Computed values

We ran ωB97M-V//PBE0-D3(BJ) on the gas-phase reaction SnBr4 + HF → SnFBr3 + HBr (remark: not checked against measurements; the barrier from the reactants' complex may be much higher) and found that its one-step barrier height in enthalpy at 298 K with respect to the free reactants is 73.2 kJ mol⁻¹, its apparent Gibbs free energy barrier of the single step at 298 K and 1 bar, relative to infinitely separated reactants is 111 kJ mol⁻¹, its apparent Gibbs free energy barrier of the single step at 500 K and 1 bar, relative to infinitely separated reactants is 137 kJ mol⁻¹ and its apparent Gibbs free energy barrier of the single step at 700 K and 1 bar, relative to infinitely separated reactants is 164 kJ mol⁻¹.
When cubic VC is calculated with rev-vdW-DF2, the cell volume per atom is 9 Å^3/atom. In experiments on it, the volume is 9.14 Å³/atom (diffraction).
We ran DFT (r2SCAN) on a Zn atom (neighbours O at 1.93, 1.99, 2.14 and 2.36 Å; H at 1.77 Å; nearest metal Zn at 2.88 Å; 1.77 Å from the defect) at an O vacancy holding one H (charge +1; as H on metal; the missing O was bonded to 2 In and 1 Zn; nearest metals Zn at 1.8 Å, In at 2.0 Å, In at 2.3 Å, In at 3.3 Å and Zn at 3.5 Å) in amorphous oxide with a metal composition of In:Ga:Zn = 2:1:3 (remark: not checked against measurements; a learned potential made the glass; without the cell's charged background, about 0.2 eV higher per unit of positive charge; with the core hole its sign may differ) and found that its initial-state Zn 1s binding energy relative to the average for zinc in the defect-free film is 0.42 eV and its initial-state Zn 1s core-level binding energy shift relative to the same atom in the defect-free structure is 0.51 eV.
We ran transition-state theory on optB88-vdW//r2SCAN+rVV10 on the reaction OH* + pyrrole → NC4H4* + H2O on a-HfO2 with a surface OH coverage of 6.7 per nm² (1.19 nm² cell, gas at 10 Pa) (remark: not checked against measurements; one patch of a glass that a learned potential made) and found that its kB T² d ln k_des/dT for the gaseous product at 250 °C is 0.93 eV and its common logarithm of k_des in s⁻¹ for the volatile product at 250 °C is 7.3.
We ran DFT (r2SCAN) on an O atom (bonded to 3 Ga; 2.73 Å from the defect) at interstitial H (charge -1; as H on metal; nearest metals Ga at 1.6 Å, Ga at 2.1 Å, Ga at 3.0 Å, Ga at 3.1 Å and Zn at 3.3 Å) in a-Ga-Zn-O (cation ratio Ga:Zn = 5:1) (remark: such values missed their lab check; a learned potential made the glass; usually not the lowest form at this charge; includes a lasting rearrangement of the glass) and found that its ¹⁷O QCC (C_Q) is 6.32 MHz and its EFG asymmetry parameter η is 0.13.
We ran scalar-relativistic ωB97M-V on an isolated pair of neutral W and Au atoms (lowest electronic state found, relative to the separate atoms) (remark: not checked against measurements) and found that its potential energy of interaction with the atoms 0.45 Å apart is 7692.8 eV, its potential energy of interaction with the atoms 0.5 Å apart is 5390.4 eV, its potential energy of interaction with the atoms 0.6 Å apart is 2741.0 eV, its potential energy of interaction with the atoms 0.7 Å apart is 1508.6 eV, its potential energy of interaction with the atoms 0.8 Å apart is 866.7 eV and its potential energy of interaction with the atoms 0.9 Å apart is 513.4 eV.
We ran transition-state theory on optB88-vdW//r2SCAN+rVV10 on the reaction Mo(CO)6 → Mo(CO)6* (between the inhibitors) at a full inhibitor layer of isopropanol (bound by iPrOH → C3H7O* + ½ H2; 4.0 per nm²), less one molecule per cell, on bare W(110) (1.48 nm² cell, gas at 10 Pa) (remark: not checked against measurements; from a constrained structure, not a true saddle; the inhibitors move aside, over an unknown barrier; the top may be a constrained point on the way into the layer; with estimated vibrations) and found that its base-10 logarithm of the per-site net rate in s⁻¹ at 150 °C, assuming no competing reactions is -7.3, its base-10 logarithm of the per-site net rate in s⁻¹ at 250 °C, assuming no competing reactions is -6.4 and its base-10 logarithm of the per-site net rate in s⁻¹ at 350 °C, assuming no competing reactions is -5.7.
We ran DFT (r2SCAN) on an O atom (bonded to 1 In, 1 Ga and 1 Zn; 3.46 Å from the defect) at an O vacancy holding two H (charge +2; as one H on metal and a hydroxyl; the missing O was bonded to 1 In and 3 Zn; nearest metals Zn at 1.9 Å, In at 1.9 Å, Zn at 2.0 Å, Zn at 3.1 Å and Zn at 3.2 Å) in amorphous InGaZnO4 of low density (4.75 g/cm³) (remark: such values missed their lab check; a learned potential made the glass) and found that its ¹⁷O QCC (C_Q) is 5.19 MHz and its EFG asymmetry parameter η is 0.67.
We ran LAK on r2SCAN geometries on an O atom (bonded to 1 In, 1 Ga and 1 Zn; 3.50 Å from the defect) at interstitial H (charge -1; as a hydroxyl; nearest metals Zn at 2.5 Å, In at 2.7 Å, Ga at 2.8 Å, In at 2.8 Å and In at 3.0 Å) in amorphous oxide with a metal composition of In:Ga:Zn = 1:3:2 (remark: such values missed their lab check; a learned potential made the glass; metals trap two of the electrons, and in HSE06 such forms are almost never as stable as charge +1; includes a lasting rearrangement of the glass) and found that its ¹⁷O QCC (C_Q) is 4.68 MHz.
When MoCl5 adsorbed on a full inhibitor layer of acetylacetone (enol) (bound by Hacac + OH* → C5H7O2* + H2O; 2.0 per nm²), less one molecule per cell, on a-TiO2 with a surface OH coverage of 4.1 per nm² (1.46 nm² cell) is calculated with rev-vdW-DF2//r2SCAN+rVV10 (remark: not checked against measurements; one patch of a glass that a learned potential made), the molecular ΔE_ads (negative for binding) is -1.02 eV.
When the band of the Si-H stretch of SiH bonded to three Si (2 modes per cell) at the reacting site after the step Si-H* + RuCp2 → Si-Ru(C5H5)* + CpH on Si(100)-(2×1), with one H on each dimer atom (1.2 nm² cell) is calculated with rev-vdW-DF2 (remark: not checked against measurements; the product may have lower forms), the IR band intensity per simulation cell (electric field along the surface normal) is 24 km/mol.
We ran ωB97M-V//ωB97X-D3(BJ) on gaseous CH3CF2 (name: 1,1-difluoroethyl radical) and found that its C 2p character of the orbital vacated on vertical ionization is 56 %, its F 2p character of the orbital vacated on vertical ionization is 22 %, its C 2s character of the orbital vacated on vertical ionization is 9 %, its H 1s character of the orbital vacated on vertical ionization is 7 %, its portion of the vertically ionised orbital falling outside the shells occupied in the free atoms is 5 % and its hole-orbital RMS radius (vertical ionisation) is 1.3 Å.
When the gas-phase atomization of BaI to Ba + I is calculated with PBE0-D3(BJ)//ωB97X-D3(BJ) (remark: not checked against measurements; the neutral has a lower form), the bond dissociation energy (BDE) at 0 K is 3.41 eV.
When an N atom (in C4H12NSi; bonded to H, C and Si; accepting an H bond from O) of the adsorbed product of the step O-H* + SiH2(NHtBu)2 → O-SiH2(NHtBu)* + tBuNH2 on hydroxylated (0001) surface of α-Al2O3 with a bridging OH density of 15.3 nm⁻² (coverage 0.73 per nm²) is calculated with PBEsol ΔSCF on r2SCAN+rVV10 geometries (remark: its lab check passed, but had no case like this; the product may have lower forms), the BE(N 1s) relative to E_vac of the surface prior to adsorption (single-line experimental calibration) is 402.78 eV.
When a native aluminum interstitial (Al_i) in Al3Ta in I4/mmm (D022 structure) is calculated with r2SCAN + dilute-defect thermodynamics (remark: not checked against measurements; a host atom left its site as it relaxed; may not be converged with the cell's size), the effective E_f of the defect in stoichiometric material at low T is 4.04 eV.
We ran ωB97X-D3(BJ) on the gas-phase reaction MoH2Cp2 + SiCl(OSiH3)3 → MoH2CpCl + Si(OSiH3)3(cyclo[CHCHCHCHCH]) (second reactant: a molecular model of a chloride; surface modeled: silica) and found that its entropy change from separated reactants to the transition state on the singlet potential energy surface at 298 K and 1 bar is -246.3 J/(mol K) and its zero-point energy of the singlet transition state relative to the separated reactants is 8.3 kJ mol⁻¹.
When the gas-phase dissociative ionization e⁻ + TeHEt → TeEt + H⁺ + 2 e⁻ is calculated with B2GP-PLYP-D3(BJ)//ωB97X-D3(BJ) (remark: not checked against measurements), the 0 K thermochemical threshold energy is 16.19 eV.
When the mean line of the regular Ge atoms inside the Ge in a stack of Al2O3 on Ge(001) is calculated with r2SCAN ΔSCF on HSE06 geometries (remark: one small model of the interface), the difference of the Ge 2p binding energy from that of gaseous GeH4 (the solid's counted from the valence band maximum of Ge, and the gas's from the vacuum level) is -7.44 eV.
We ran RPBE on rescaled r2SCAN geometries on a free-standing wire, 1.15 nm across and running along [100], of RhSi in P213 (38 atoms per repeat, as Rh19Si19, 300 K, current along the wire) (remark: not checked against measurements) and found that its ballistic conductance at E − EF = -0.2 eV is 3.73 G₀, its ballistic conductance at E − EF = -0.1 eV is 3.82 G₀, its ballistic conductance at E − EF = +0.1 eV is 3.40 G₀ and its ballistic conductance at E − EF = +0.2 eV is 3.62 G₀.
We ran optB88-vdW//rev-vdW-DF2 on AlFI adsorbed on Al/Co-terminated CoAl(110) (remark: the same calculation in rev-vdW-DF2 missed its lab check; a bond is so stretched that an adsorbate may be little more than its pieces; some starts fell apart, so it may be short-lived) and found that its formation energy referenced to solid Al and gas-phase HF, HI and H2 is -4.90 eV.
We ran CCSD(T)//ωB97X-D3(BJ) on F atom loss from gaseous SiFBrI to form SiBrI (remark: not checked against measurements) and found that its bond dissociation energy (BDE) at 0 K is 4.66 eV.
When N on F's site in rutile MgF2 in P42/mnm (in the growth that favours it most, with chemical potentials relative to the elements of -1.03 eV for N and -5.29 eV for F) is calculated with r2SCAN with HSE06 band edges (remark: not checked against measurements), the defect formation energy ΔHD,q (q = +2, EF = EV) is -0.20 eV, the defect formation energy ΔHD,q (q = +1, EF = EV) is 1.93 eV, the defect formation energy ΔHD,q (q = 0, EF = EV) is 4.34 eV, the defect formation energy ΔHD,q (q = -1, EF = EV) is 10.53 eV, the defect formation energy ΔHD,q (q = -2, EF = EV) is 18.94 eV and the defect formation energy at mid-gap is 4.34 eV.
We ran B3LYP-D4/C-PCM on Si–Si bond cleavage in the SiGe cluster model SiH(GeH3)2-SiH3 by F⁻ in aqueous solution (3 further explicit waters, etchant at 1 mol/L, associative path) (remark: this method missed its lab check) and found that its ΔG(lower → upper point) at T = 25 °C using the barrier-determining pair from ωB97M-V is 134.8 kJ mol⁻¹.
We ran PBE0-D3(BJ)/SMD//B3LYP-D4 on the aqueous cleavage of the Si-O bond of Si(CH2Cl)(OH)2-OSiH3 (a cluster model of a low-k film or a silane's monolayer) by acid hydrolysis with H3O⁺ (3 further explicit waters, etchant at 1 mol/L, associative path) (remark: this method missed its lab check; probably too high, as the hydronium must stay beside the bond) and found that its ΔG of the reactant complex vs. separated reactants (25 °C) is 30.2 kJ mol⁻¹, its ΔG(INT) vs. separated reactants (adduct, 25 °C) is 90.7 kJ mol⁻¹, its free-energy change from the separated reactants to the second transition state (Si–O bond scission accompanied by hydrogen transfer) at 25 °C is 92.5 kJ mol⁻¹ and its G(product complex) − G(separated reactants) at 25 °C is 48.5 kJ mol⁻¹.
When the reaction O-GaMe2* + H2O → O-GaMe(OH)* + CH4 (co-reactant's ligand exchange; following O-H* + GaMe3 → O-GaMe2* + CH4; the grafted Ga is bonded to one O and one OH of the surface) on α-cristobalite SiO2(101) with 4.9 single silanols per nm² (1.63 nm² cell) is calculated with transition-state theory on ωB97M-V//r2SCAN+rVV10 (remark: r2SCAN+rVV10 missed its lab check on barriers), the log10(rate/s⁻¹) per free site from the gas at 1 Torr, 100 °C is -5.9, the log10(rate/s⁻¹) per free site from the gas at 1 Torr, 200 °C is -4.4, the log10(rate/s⁻¹) per free site from the gas at 1 Torr, 300 °C is -3.4, the log10(rate/s⁻¹) per free site from the gas at 1 Torr, 400 °C is -2.7, the log10 of the rate constant in s⁻¹ from the adsorbed state at 100 °C is -5.9 and the log10 of the rate constant in s⁻¹ from the adsorbed state at 200 °C is -2.2.
When the oxidative attack of peracetic acid on the Si–Ge bond of SiH2(OH)–Ge(SiH3)3 (a cluster mimicking SiGe) in aqueous medium (3 further explicit waters, etchant at 1 mol/L, multistep oxidation) is calculated with ωB97M-V/SMD//B3LYP-D4 (remark: this method missed its lab check; ωB97M-V's barriers for Ge and SiGe are far above those from measured etch rates), the overall free-energy barrier ΔG‡ (25 °C, largest climb from the reactants or any earlier minimum) is 75.6 kJ mol⁻¹, the log₁₀(k_TST/s⁻¹) per bond (25 °C, [etchant] = 1 M) is -0.4 and the per-bond log_10(k_TST/L mol⁻¹ s⁻¹) at 25 °C in the dilute limit is -0.4.
We ran ωB97M-V//ωB97X-D3(BJ) on the gas-phase dissociation ZrCpBr⁺ → ZrBr⁺ + Cp (remark: not checked against measurements) and found that its reaction energy for dissociation at 0 K is 5.26 eV.
We ran HSE06 on r2SCAN geometries on an O atom (bonded to 1 In, 1 Ga and 1 Zn; 3.51 Å from the defect) at interstitial H (charge +1; as a hydroxyl; nearest metals Ga at 2.4 Å, Ga at 2.6 Å, In at 2.8 Å, Zn at 3.1 Å and In at 3.3 Å) in amorphous In-Ga-Zn oxide (In:Ga:Zn = 1:1:2) (remark: such values missed their lab check; a learned potential made the glass) and found that its ¹⁷O QCC (C_Q) is 5.91 MHz.
We ran optB88-vdW//rev-vdW-DF2 on the reaction H2O* + I* → HI* + OH* on Al-terminated Al3Ti(110) (remark: not checked against measurements) and found that its reaction energy at infinite separation of the adsorbed species is 0.45 eV.
When the CTB on (111) in InP in F-43m (a rotation twin, under 3% tensile strain along the plane's normal, counting the work against that constant stress) is calculated with HSE06 on r2SCAN geometries, the fault-induced potential step ΔV (electron potential energy), crossing towards the cation face is 0.014 eV.
We ran DFT (r2SCAN) on cleavage along a (111) plane doped with Mo at Al sites in Al in Fm-3m (3.63 Mo per nm² or 1 per 4 primitive cells of the plane, neutral cell, cut between atomic planes 2.30 Å apart) and found that its unrelaxed E_sep (opening δ = 0.25 Å) is 0.183 J/m², its unrelaxed E_sep (opening δ = 0.45 Å) is 0.482 J/m², its unrelaxed E_sep (opening δ = 0.51 Å) is 0.580 J/m², its unrelaxed E_sep (opening δ = 0.65 Å) is 0.806 J/m², its unrelaxed E_sep (opening δ = 0.9 Å) is 1.165 J/m² and its unrelaxed E_sep (opening δ = 1.4 Å) is 1.659 J/m².
When wurtzite Al0.83Sc0.17N with Ga on 8.33% of the cation sites (stress-free, one quasi-random Al36Sc8Ga4N48 cell) is calculated with DFT (LDA), the low-frequency dielectric constant for E ⊥ c, clamped cell is 9.10 and the ε33^S (static) is 11.41.